Computed values

r2SCAN meta-GGA gives H4 Mg2 Ni1 [#88] a magnetic moment of 0.00 μB per atom.
HSE06 hybrid DFT gives O8 V2 Zn3 [#64] a calculated bandgap of 4.33 eV. When O8 V2 Zn3 (Cmce) is measured, the band gap is 2.96 eV (powder, UV-vis absorption edge with integrating sphere).
HSE06 hybrid DFT predicts that titanite-type NaTiO(PO4) has a calculated minimum vertical gap between the valence and conduction bands of 4.96 eV.
r2SCAN meta-GGA predicts that Al2 Ca1 Si2 [#164] has a mean atomic volume of 21.0 A^3/atom. Experiment gives it a volume of 21.11 Å³/atom (diffraction).
r2SCAN meta-GGA predicts that H1 K2 Nb1 O4 [#13] has a ΔHf of -2.27 eV/atom.
r2SCAN meta-GGA gives LiMg2Pt3Sb3 [Imm2] a photon-energy span of the optically clear window above the lowest-lying plasmon mode of 0.00 eV, a width of the spectral range with hyperbolic behavior of 0.00 eV, a chroma √(a*² + b*²) of 56, a lightness in CIE L*a*b* colour space of 79, a CIE a* of 13 and a CIE b* of 55.
r2SCAN, for one domain at 0 K predicts that Al3 Cl16 Li3 Si1 [#218] has an unsigned longitudinal piezoelectric modulus d in the c direction of 0.0 pC/N.
r2SCAN meta-GGA gives Al3 B8 W1 [#166] a ΔHf of -0.10 eV/atom.